First-principles data

* Au1 In2 Ni1 [P-3m1]: r2SCAN+rVV10 volume per atom 19.4 Å^3/atom
* Br4 Rb1 S1 Ta1 [C2]: optB88-vdW formation energy per atom -1.61 eV per atom
* Ir1 Sn1 Te4 [P-1]: HSE06 volume per atom 28.0 Å^3/atom
* Cu2 Si1 Te3 [Cmc21]: PBEsol (remark: doubtful) average electronic part of the relative permittivity 15.30, isotropically averaged refractive index n(λ → ∞) 3.911
* Fr1 Li1 Mg1 Se1 Te1 [C2221]: r2SCAN static relative permittivity 8.4
* A-type gadolinium oxide, (10-10) biaxial strain, ε = -1.2%: HISS largest local magnetic moment (spin contribution) 6.917 μ_B, strain energy 1.889 meV/atom, average in-plane stress (tensile positive) -1.797 GPa
* ordered Ta1.5Nb0.5N [P3m1]: PBEsol C33 451.9 GPa, C44 124.6 GPa, intraband plasma frequency ωp (isotropic average) 5.969 eV, in-plane Drude plasma frequency 5.709 eV, free-carrier plasma energy in the c direction 6.459 eV, direction-averaged resistivity scaling figure of merit (ρ0λ) 10.43 10⁻¹⁶ Ω m²
* ordered InP0.4As0.6 [I-4m2], at the lattice parameters of In5P2Sb3: HISS computed E_gap 0.36 eV [expt.: InP0.4As0.6 (alloy, F-43m): band gap = 0.79 eV (film, 77 K, photoluminescence)]
* Mg1 Se4 Sr1 [I222]: mTASK CBM effective mass 0.55 m_e
* Mg5STe4 [I-4]: PET-MAD-S 1.6 (machine-learned potential) formation energy per atom -1.19 eV per atom
* MgIr3 [Imm2], at 12 GPa: LDA density of states N(E) averaged over approximately EF ± 0.2 eV 0.442 states/eV per atom, Fermi-surface average of vF 5.808 10⁵ m/s
* Ag3 Pt1 [I4/mmm]: r2SCAN+SOC volume per atom 16.6 Å^3/atom
* Cd3 Se2 Sn3 Te4 [C2/m]: optB86b-vdW (remark: doubtful: it includes the strain energy of another functional's geometry) formation energy per atom -0.34 eV per atom
* aluminum nitride (AlN) [P42/mnm], (110) biaxial strain, ε = +2%: r2SCAN a-axis length 5.306 angstrom, cell parameter along the c axis 3.160 angstrom, ρ 3.062 g/cm³, mean NN distance 1.885 angstrom, smallest first-neighbour distance of nitrogen 1.876 angstrom, longest N bond length in the first coordination shell 1.928 angstrom [expt.: unstrained AlN (P63mc): density = 3.23 g/cm³ (typical polycrystalline ceramic)]
* MnCo [Pm-3m], +2.4% biaxial strain in the (110) plane: r2SCAN volume per atom 11.8 Å^3/atom
* InAlN2 [Pmn21], +1.6% uniaxial strain along [010], other dimensions held: DD-r2SCANH computed E_gap 2.40 eV [expt.: Al0.5In0.5N (alloy, wurtzite, P63mc): optical gap = 2.56 eV (film, sputtered on sapphire, degenerate n-type 10^20-10^21 cm-3, Burstein-Moss shifted)]
* ordered In0.5Al0.5P0.5Sb0.5 [R3m], -3.6% equibiaxial strain in (0001), other strain components zero: PBEsol computed E_gap 0.00 eV
* CuGaS2 [P63/mmc]: SevenNet-l3i5 (machine-learned potential) (remark: without LO-TO splitting) highest-frequency Γ mode without LO–TO splitting 431 cm⁻¹ [expt.: CuGaS2 (chalcopyrite, I-42d): highest zone-centre phonon = 372 cm⁻¹ (Raman spectroscopy)]
* Al1 Cl4 Mo1 O1 [C2/m]: r2SCAN+rVV10 formation energy per atom -1.39 eV per atom
* S1 Se1 Te1 Zn3 [Imm2]: LDA computed E_gap 1.07 eV
* CsCl-type PdIn, (111) biaxial strain, ε = -1%: PBEsol frequency of the lowest Γ-point optical mode (negative values denote imaginary frequencies) 138.2 cm⁻¹
* Pb1 Pt2 Si1 Ti2 [R3m]: evGW0@r2SCAN computed E_gap 1.02 eV
* ordered Rb2S0.5Se0.5 [P4/mmm], (001) biaxial strain, ε = -1%: r2SCAN out-of-plane strain ε⊥ for the (001) orientation 0.777 %
* B2 Ga1 N2 P1 [I-4m2]: vdW-DF2 C13 101.1 GPa, C33 373.4 GPa, C44 55.47 GPa, Poisson's ratio (Voigt–Reuss–Hill average) 0.271, theoretical Vickers hardness (Hv, empirical model) 14.64 GPa, vL (polycrystal) 8.715 km s⁻¹
* C1 Ge3 Si2 Sn2 [Amm2], pressure: 8 GPa: r2SCAN (remark: without LO-TO splitting) highest-frequency Γ mode without LO–TO splitting 568 cm⁻¹
* CrB-type YGe [Cmcm], -1.2% uniaxial deformation along [100]: PET-OMat-S (machine-learned potential) (remark: without LO-TO splitting) highest-frequency Γ mode without LO–TO splitting 206 cm⁻¹
* Ta2 Ti1 W3 [Cmm2]: optB88-vdW volume per atom 16.8 Å^3/atom
* Cd1 Sb2 [P-3m1]: PET-MAD-S 1.6 (machine-learned potential) Hill-averaged shear modulus GH 19.29 GPa, VRH Young's modulus 50.25 GPa, C11 74.96 GPa, C12 24.56 GPa, C13 32.72 GPa, C33 54.05 GPa
* B1 Mg2 [R-3m]: PBEsol density of states N(E) averaged over approximately EF ± 0.2 eV 0.322 states/eV per atom, intraband plasma frequency ωp (isotropic average) 6.002 eV, in-plane Drude plasma frequency 6.361 eV, free-carrier plasma energy in the c direction 5.210 eV, direction-averaged resistivity scaling figure of merit (ρ0λ) 12.46 10⁻¹⁶ Ω m², basal-plane resistivity scaling figure of merit (ρ0λ) 11.26 10⁻¹⁶ Ω m²
* Al2 Zn1 Zr1 [P4/mmm]: SCAN+rVV10 (remark: doubtful) Fermi-surface average of vF 8.468 10⁵ m/s
* fluorite thorium dioxide, -2.25% uniaxial deformation along [111]: PET-MAD-S 1.6+D3(BJ) (machine-learned potential) strain energy 3.393 meV/atom, uniaxial stress (tension positive) -3.069 GPa
* Cl6 Ge1 K1 Li1 [F-43m]: r2SCAN CBM effective mass 0.47 m_e